PET-MAD-S 1.6+D3(BJ) (machine-learned potential) run on rocksalt magnesium sulfide finished: cell volume per atom = 17 A^3/atom; vs measured: volume 17.61 Å³/atom (diffraction)
HSE06@PBE run on Hf3S4Se2 (space group P-3m1) finished: calculated minimum direct energy gap = 2.302 eV
RPBE run on HfCrN2 (space group P-6m2) finished: cell volume per atom = 11 A^3/atom
GFN1-xTB (tight binding) run on Ga2AlP3 (space group I-4m2), +0.75% biaxial strain in the (001) plane finished: cell volume per atom = 22 A^3/atom
DFT-LDA run on 1T-HfS2 (space group P-3m1), -0.5% biaxial strain in the (0001) plane (remark: without LO-TO splitting) finished: maximum zone-center phonon frequency (no LO-TO splitting) = 337 cm⁻¹; vs measured: unstrained HfS2 (1T, P-3m1): highest zone-centre phonon 337.4 cm⁻¹ (single crystal, 300 K, Raman scattering)
rVV10 run on 2H-tungsten ditelluride finished: cell volume per atom = 27 A^3/atom
GGA-PBEsol run on CoPt4Ni3 (space group P4mm) finished: density ρ = 16.36 g/cm3, average nearest-neighbor distance = 2.558 Å, lattice parameter a = 3.746 Å, unit-cell edge length c = 7.345 Å, average distance from the Co site to its 12 nearest neighbors = 2.627 Å
GGA-PBEsol run on Hf3Zr3AlSn (space group R-3) finished: ΔHf = -0.3 eV atom⁻¹
PBE+D3(BJ) run on LiCuGa2S4 (space group Ama2) (remark: doubtful: it includes the strain energy of another functional's geometry) finished: ΔHf = -0.8 eV atom⁻¹
PET-OMat-S (machine-learned potential) run on TaNb4N5 (space group Amm2), +1.5% biaxial strain in the (001) plane finished: cell volume per atom = 11 A^3/atom
PBEsol+D3(BJ) run on Bi3SbSe6, free-standing 2D crystal finished: ΔHf = -0.2 eV atom⁻¹
GGA-PBE run on Ti4SiPd (space group P-6m2), on the lattice of Ru4SiPd finished: average nearest-neighbor distance = 2.456 Å, avg. 1NN shell distance (Ti site) = 2.746 Å
GGA-PBEsol run on Li4ZrTiSi2O10 (space group P4mm), -2.4% biaxial strain in the (001) plane finished: conduction-band effective mass = 1.77 mₑ
PET-MAD-S 1.6 (machine-learned potential) run on Y5Al2N7 (space group R-3m) finished: ΔHf = -1.6 eV atom⁻¹
r²SCAN run on SnBi2Se4 (space group I-4m2) finished: ΔHf = -0.3 eV atom⁻¹
PW91 run on GaAlO3 (space group R32) finished: calculated VBM–CBM gap = 4.1 eV; vs measured: GaAlO3 (alloy, R-3c): band gap 6.45 eV (film, XPS energy-loss onset)
GGA-PBEsol run on InGaAl2N4 (space group P-42m), +6.75% shear strain between [110] and [001] (remark: without LO-TO splitting) finished: maximum zone-center phonon frequency (no LO-TO splitting) = 671 cm⁻¹
MACE-MPA-0 (machine-learned potential) run on Ba2ZrTaO6 (space group P4/mmm) finished: bulk modulus = 152 GPa
GGA-PBEsol run on Sn4S7Se (space group R3m) (remark: doubtful) finished: harmonic average of the effective mass of holes over crystal directions = 0.894 mₑ
DFT-LDA run on CsCl-type cesium bromide (space group Pm-3m), -1.2% biaxial strain in the (110) plane finished: cell volume per atom = 35 A^3/atom
PBEsol+D3 run on InGaTe2, free-standing 2D crystal (remark: doubtful) finished: ionization energy = 5.3 eV
GGA-PBE run on Hg2PbP2 (space group P-4m2) (remark: doubtful) finished: minimum optical phonon frequency ω_min at the Γ point (imaginary modes negative) = -37.91 cm⁻¹
GGA-PBEsol run on copper (Cu) (space group Fm-3m) finished: lattice parameter a = 3.558 Å, density ρ = 9.370 g/cm3, average nearest-neighbor distance = 2.516 Å; vs measured: a = 3.615 Å (ccp), density 8.92 g/cm³ (fcc, 298 K)
HSE06@PBE run on spinel lithium molybdate finished: calculated VBM–CBM gap = 5.8 eV
GGA-PBEsol run on Bi2Se2Te, free-standing 2D crystal finished: calculated VBM–CBM gap = 1.1 eV
GGA-PBE run on Ni6Li6Zn2SnGe (space group Fmm2), on the lattice of Pt6Li6Zn2SnGe finished: density of states within about 0.4 eV of the Fermi energy = 0.696 states/eV per atom
DFT-LDA run on Mg2SSe (space group P-4m2) finished: calculated minimum direct energy gap = 2.736 eV
PBE+D3(BJ) run on MoWS2Se2 (space group P-6m2) finished: density ρ = 7.512 g/cm3, average nearest-neighbor distance = 2.466 Å, lattice parameter a = 3.209 Å, unit-cell edge length c = 12.44 Å, average distance from the W site to its 6 nearest neighbors = 2.420 Å
GGA-PBEsol run on HfZrSi2S8 (space group Pmm2), at 7.5 GPa finished: cell volume per atom = 18 A^3/atom
GGA-PBE run on CdZnSSe (space group P3m1), +3% biaxial strain in the (11-20) plane finished: conduction-band effective mass = 0.08 mₑ
r²SCAN run on PtPdNi2Si4 (space group Pm), +2.4% biaxial strain in the (001) plane finished: density of states within about 0.2 eV of the Fermi energy = 0.228 states/eV per atom, energy difference ΔE with respect to the unstrained lattice = 12.65 meV per atom, average in-plane stress (σxx + σyy)/2 (tensile > 0) = 6.229 GPa
GGA-PBE run on alpha-silicon nitride (space group P31c), -1.5% biaxial strain in the (0001) plane finished: conduction-band effective mass = 0.71 mₑ; vs measured: Si3N4 (amorphous): electron mass 0.5 m_e (film, approximate value)